Formula; Symmetry; System; Functional; Result; experiment
Tl2SeO3; C2/m; -; r2SCAN+rVV10; V/N 20.2 A^3/atom; -
brannerite-type manganese(II) metavanadate; -; double counting: following, kelvin: 600; PBEsol+DMFT at 600 K, paramagnetic; "gap in the paramagnetic DMFT spectral function 1.9 eV; max. long-lived local moment m_z (DMFT, PM phase) 4.7 μB; largest single-axis instantaneous local moment from dynamical mean-field theory 4.76 μB"; MnV2O6 (C2/m): band gap 1.31 eV (powder, diffuse reflectance)